Simulation summary

Q: What does optB88-vdW give for body-centered cubic Li?
A: The atomic volume is 20.1 Å^3/atom.
Experiment gives Li (Im-3m) a volume of 21.63 Å³/atom (293 K, diffraction).

Task: estimate the BEEF-vdW result for tetragonal spinel Mn$_{3}$O$_{4}$.
Answer: atomic volume 11.7 Å^3/atom
Measurements on it find a volume of 11.25 Å³/atom (295 K, diffraction).

Task: estimate the MS2 result for Th$_{2}$Cu$_{3}$K$_{3}$S$_{7}$ (space group Cmcm).
Answer: atomic volume 23.3 Å^3/atom
In the lab, Th2Cu3K3S7 (Pbcn) shows a volume of 23.32 Å³/atom (273 K, diffraction).

Q: What does r2SCAN+D3 give for Ga$_{3}$Nd$_{3}$Ge$_{2}$O$_{10}$S$_{3}$ (space group P$\bar{6}$2c)?
A: The atomic volume is 15.2 Å^3/atom.

Q: What does DFT-r2SCAN give for AuCd-type PtMo?
A: The atomic volume is 15.1 Å^3/atom.

Task: estimate the PBE0 result for rock-salt HfC (space group Fm$\bar{3}$m).
Answer: atomic volume 12.5 Å^3/atom

Task: estimate the vdW-DF2 result for B2 CuSc.
Answer: atomic volume 18.2 Å^3/atom
When it is measured, the volume is 17.26 Å³/atom (diffraction).

Task: estimate the PBEsol, at 300 K with vibrations, on the crystal relaxed again in that result for Pb (space group Fm-3m).
Answer: atomic volume 30.7 Å^3/atom
Measurements on Pb (Fm-3m) find a volume of 30.32 Å³/atom (diffraction).